First-principles data

At the HSE06+D3 level, F8MgO2V2 [C2/m] (ε_biax = -2% in the (001) plane) shows a volume of 14 Å³/atom.
According to HSE06, STe7V2W2 [P3m1] (ε_biax = +1% in the (0001) plane) has a calculated band gap of 0.0 eV.
At the SevenNet-l3i5+D3(BJ) (machine-learned potential) level, AsIn2Sb [P-4m2] shows a volume of 32 Å³/atom.
At the r2SCAN+D3(BJ) level, stibnite Sb2S3 [Pnma] (-0.75% biaxial strain in the (100) plane) shows a lattice constant a of 11.51 Å, a lattice constant b of 3.807 Å, a lattice constant c of 11.07 Å, a density of 4.652 g/cm³, a mean distance to the nearest neighbour of 2.509 Å and a shortest distance from S to its first shell of neighbours of 2.471 Å. In the lab, Sb2S3 (Pnma) shows a = 11.311, b = 3.836, c = 11.227 Å (300 K, powder XRD, on the paper's own axes). In the lab, unstrained Sb2S3 (black, Pnma) shows a density of 4.6 g/cm³ (298 K).
At the MS1 level, GaHf4N2Sc [P-6m2] shows a density of states within about 0.2 eV of the Fermi level of 0.446 states/eV per atom.
At the r2SCAN level, Ag3Cu4In3Sn2 [R3m] shows a formation energy of 0.1 eV/atom.
According to HSE06, SrCaS4 [C2/m] has a calculated band gap of 1.5 eV.
At the PET-OMat-S (machine-learned potential) level, Cr6Ge6Zr [P6/mmm] shows a lowest optical phonon at the zone centre (negative if imaginary) of 104.2 cm⁻¹.
At the LDA level, CaGa2YZn2 [P-3m1] (ε_biax = +1% in the (0001) plane) shows a density of states within about 0.2 eV of the Fermi level of 0.417 states/eV per atom.
At the optPBE-vdW level, AlCa4GaIr2Ni2 [C2] shows a calculated band gap of 0.0 eV.
According to r2SCAN, CoH6La [R-3m] has a mean electron effective mass of 0.74 m_e.
At the PBEsol level, Ti3MoGa2 [Cmmm] shows a volume of 15 Å³/atom.
At the PBEsol level, CdPb6Se7 [I4/mmm] shows a calculated smallest direct gap of 0.303 eV.
At the SevenNet-0 (machine-learned potential) level, Co2FeGa3 [P4/mmm] (ε_biax = +2% in the (001) plane) shows an energy relative to the unstrained cell of 4.696 meV/atom and a mean in-plane stress, positive in tension of 3.126 GPa.
According to HSE06, Hg2Mg4STe5 [P3m1] (at p = 1 GPa) has a calculated band gap of 0.0 eV.
At the MACE-MPA-0 (machine-learned potential) level, BaRhO3 [P63/mmc] shows a volume of 15 Å³/atom.
At the HSE06 level, Ga2Al2NP3 [Cm] shows a formation energy of -0.6 eV/atom.
According to optB88-vdW, Ag2CoSn4 [C2/m] (remark: doubtful: it includes the strain energy of another functional's geometry) has a formation energy of 0.0 eV/atom.
At the HSE06 level, ScSe3Y [P2_1/m] shows a calculated band gap of 1.9 eV.
According to PET-OMat-S (machine-learned potential), AgInLi2 [F-43m] has a formation energy of -0.3 eV/atom.
According to rev-vdW-DF2+SOC, Fe3Ni2Pt [Pmma] has a net magnetic moment of 1.6 μB/atom.
At the GW (G₀W₀@r2SCAN) level, Ba2SrWSe6 [C2/m] (remark: doubtful) shows a calculated smallest direct gap of 0.720 eV.
According to rMS-RPBEl, Al3Cu2Eu [P6/mmm] (remark: doubtful: it includes the strain energy of another functional's geometry) has a formation energy of -0.4 eV/atom.
According to r2SCAN, Cu3Ge [P6_3/mmc] has a density of states within about 0.2 eV of the Fermi level of 0.250 states/eV per atom.